First-principles data

Within r²SCAN+rVV10, NH<sub>4</sub>Na<sub>2</sub>Tl<sub>3</sub>Be<sub>2</sub>InAlF<sub>14</sub> (space group P1, no. 1) is found to have a volume per atom of 12.8 Å³/atom.

Within r²SCAN+rVV10, Bi<sub>2</sub>GeTe<sub>4</sub> (space group R-3m, no. 166) is found to have a volume per atom of 32.5 Å³/atom. Experimentally, Bi2GeTe4 (R-3m) has a volume of 29.61 Å³/atom (diffraction).

RuP3 (space group Im-3) was studied in r2SCAN meta-GGA, where its volume per atom equals 16.2 Å³/atom.

SnIn<sub>3</sub>Cu<sub>2</sub> (space group Fmm2, no. 42) was studied in r2SCAN meta-GGA, where its volume per atom equals 19.7 Å³/atom.

Al<sub>3</sub>Ta<sub>5</sub> (space group P-4m2, no. 115) was studied in r2SCAN meta-GGA, where its volume per atom equals 17.1 Å³/atom.

Within r2SCAN meta-GGA, Mg<sub>13</sub>Se<sub>7</sub>S<sub>6</sub> (space group R-3m, no. 166) is found to have a volume per atom of 19.1 Å³/atom.

Within r²SCAN+U, Ni<sub>14</sub>GdO<sub>16</sub> (space group P4/mmm, no. 123) is found to have a volume per atom of 9.7 Å³/atom.

Pd<sub>2</sub>LaO<sub>3</sub> (space group Pmmn, no. 59) was studied in r2SCAN meta-GGA, where its volume per atom equals 14.8 Å³/atom.

Within r2SCAN meta-GGA, open-framework Si (Si24) is found to have a volume per atom of 21.7 Å³/atom. Measurements on Si (Fd-3m) find a volume of 20.02 Å³/atom (298 K, diffraction).

Cu<sub>2</sub>Ca (space group P6<sub>3</sub>/mmc, no. 194) was studied in r2SCAN meta-GGA, where its volume per atom equals 17.1 Å³/atom.

Within r²SCAN+rVV10, AcP (space group Fm-3m, no. 225) is found to have a volume per atom of 31.1 Å³/atom.

Sn<sub>2</sub>Sr<sub>6</sub>N (space group Fm-3m, no. 225) was studied in r2SCAN meta-GGA, where its volume per atom equals 32.8 Å³/atom.